Computed values

Calculations on InGa4Sb2As3 (Imm2) with PBEsol yield a formation energy of -0.18 eV per atom.

Calculations on guanajuatite (bismuth(III) selenide) (ε_biax = -0.75% in the (001) plane) with r2SCAN yield a volume of 29.4 Å³ per atom. Measurements on unstrained Bi2Se3 (Pnma) find a volume of 28.11 Å³/atom (diffraction).